Calculated properties

* cubic SRO, under an applied pressure of 5 GPa: DFT (PBE) max. atomic spin moment ms 1.049 μ_B [experiment: SrRuO3 (Pnma): ordered moment = 1.4 μB (for Ru, at a low temperature, by neutron diffraction, on a powder)]
* Au5Ni3Sn8 (space group #164): PET-OMat-S (machine-learned potential) VRH shear modulus G 27.41 GPa, VRH Young's modulus 74.07 GPa, C11 106.5 GPa, C12 69.79 GPa, C13 62.58 GPa, C33 150.5 GPa
* GeBi2Sb2Te7 (space group #156), +3% biaxial strain in (0001), no Poisson relaxation: DFT (r2SCAN) directional harmonic mean hole mass ⟨1/mh*⟩⁻¹ 0.121 m0
* wüstite (ferrous oxide), +2.25% shear deformation between [110] and [001]: DFT (PBE) total magnetic moment per atom 2.00 μ_B/atom
* marcasite ruthenium diphosphide: DFT (PBEsol) volume 14.3 Å^3/atom [experiment: volume = 14.42 Å³/atom (diffraction)]
* HfZr2MoO8 (space group #115): SevenNet-0 (machine-learned potential) (remark: without LO-TO splitting) ω_max(Γ) 621 1/cm
* W2MoReSe8 (space group #6): r2SCAN+rVV10 density of states within about 0.4 eV of the Fermi energy 0.275 states/eV per atom
* In2Ga2AlN5 (space group #44), +2% biaxial strain in (001), no Poisson relaxation: DFT-LDA directional harmonic mean hole mass ⟨1/mh*⟩⁻¹ 0.240 m0
* WMoSeTe3, freestanding sheet: rVV10 (remark: doubtful) electron affinity (EA) 3.71 eV
* eta-AuSn4 (space group #68): DFT (PBE) ρ_calc 8.464 g/cm^3, mean nearest-neighbour (NN) spacing 2.914 angstrom, length of lattice vector a 6.611 angstrom, lattice constant b 11.97 angstrom, c 6.659 angstrom, average of the 8 shortest interatomic distances from the Au site 2.924 angstrom [experiment: a = 6.516 Å (298 K, Bond X-ray diffractometry, on the paper's own axes); AuSn4 (η, PtSn4 type, Aea2): density = 9.2 g/cm³]
* Sr2ZrSnO6 (space group #87), under biaxial strain of +2.25% in the (001) plane: rSCAN (remark: doubtful) directional harmonic mean hole mass ⟨1/mh*⟩⁻¹ 2.079 m0
* Nb2Mo2CN3 (space group #10): DFT (PBE) volume 10.4 Å^3/atom
* ScInAl2Se6 (space group R3): DFT (PBEsol) (remark: without LO-TO splitting) ω_max(Γ) 307 1/cm
* TaNbC2 (space group #187), at 5 GPa, starting from the P-6m2 structure: DFT (r2SCAN) density of states within about 0.2 eV of the Fermi energy 0.414 states/eV per atom, average Fermi velocity 6.369 10⁵ m/s
* wurtzite SiGe: vdW-DF enthalpy of formation 0.07 eV/atom
* orthorhombic zinc germanium nitride (space group #33), +4.5% biaxial strain in (001), no Poisson relaxation: DFT (PBEsol) mean nearest-neighbour (NN) spacing 1.952 angstrom, shortest Ge–neighbor distance in the first coordination shell 1.904 angstrom, longest Ge–X distance (X = first-shell neighbor) 1.931 angstrom